DFT results

We ran DFT (PBEsol) on Ca₂Nb₂Ni₁₁Pd (I4/mmm, No. 139) and found that its cell volume per atom is 12.9 A^3/atom. We ran HSE06 hybrid DFT on Cu₂GeSb₂SiTi₂ (P4̄m2, No. 115) and found that its cell volume per atom is 16.8 A^3/atom. When AlCoNO (Pmc2₁, No. 26) is calculated with HSE06 hybrid DFT (remark: not the ground state), the cell volume per atom is 11.0 A^3/atom. When Ga₇Ti (Fm3̄m, No. 225) (+1% biaxial strain parallel to (001)) is calculated with HSE06 hybrid DFT, the cell volume per atom is 17.0 A^3/atom. We ran DFT (PBEsol) on Cr₃Ge (Fm3̄m, No. 225) (remark: doubtful) and found that its cell volume per atom is 11.9 A^3/atom. When FeS₄Ti₂ (F4̄3m, No. 216) (+3% biaxial strain parallel to (111)) is calculated with DFT (PBEsol), the cell volume per atom is 17.7 A^3/atom. We ran DFT-LDA on cubic perovskite O₃PbTi and found that its cell volume per atom is 11.8 A^3/atom. Experiment gives O3PbTi (P4mm) a volume of 12.66 Å³/atom (90 K, diffraction). When CrMn₂Ni (Fm3̄m, No. 225) is calculated with r2SCAN meta-GGA (remark: doubtful), the cell volume per atom is 12.8 A^3/atom. We ran DFT (PBEsol) on PtCo5Ni4 (P3m1) and found that its cell volume per atom is 11.0 A^3/atom. We ran HSE06 hybrid DFT on AgAl₂CuS₄ (I4̄2m, No. 121) (at 15 GPa) and found that its cell volume per atom is 17.3 A^3/atom. We ran SevenNet-l3i5 (machine-learned potential) on BaCo2Ge (P63/mmc) and found that its cell volume per atom is 20.8 A^3/atom. We ran DFT (PBEsol) on Ba₅S₂Se₂Te (Immm, No. 71) and found that its cell volume per atom is 35.1 A^3/atom.